Simulation summary

La4Ni3Pt3Mn2Si8 (C2) by SevenNet-l3i5 (machine-learned potential) => atomic volume 17.2 Å^3/atom
Mn2FeCoC4 (C2, No. 5) by hybrid DFT (HSE06) (remark: doubtful) => atomic volume 10.3 Å^3/atom
Sr2NiPt3SiGe3 (P-4m2, No. 115) by DFT-PBEsol => atomic volume 18.5 Å^3/atom
Ti2WP2 (P4/mbm, No. 127) by DFT-PBEsol => atomic volume 13.8 Å^3/atom
CsRbLi2SiO4 (P-1, No. 2) by DFT (r2SCAN) => atomic volume 14.9 Å^3/atom
AgZnIn (P3m1) by hybrid DFT (HSE06) => atomic volume 19.6 Å^3/atom
Co4Ni8Cu (C2/m) by DFT-PBEsol => atomic volume 10.5 Å^3/atom
Co8Al (I4/mmm, No. 139) by PET-OMat-S (machine-learned potential) => atomic volume 11.1 Å^3/atom
indium sulphide (Imm2, No. 44) by DFT-PBEsol => atomic volume 25.7 Å^3/atom [lab value: In2S3 (R-3c): volume = 21.83 Å³/atom (diffraction)]
SrPb3O4 (Pm-3m, No. 221) by DFT (r2SCAN) => atomic volume 17.6 Å^3/atom
SrGa2Si2 (P-3m1, No. 164) by DFT (r2SCAN) => atomic volume 22.4 Å^3/atom
Ni2AgSn4 (C2/m, No. 12) by r2SCAN+rVV10 => atomic volume 19.5 Å^3/atom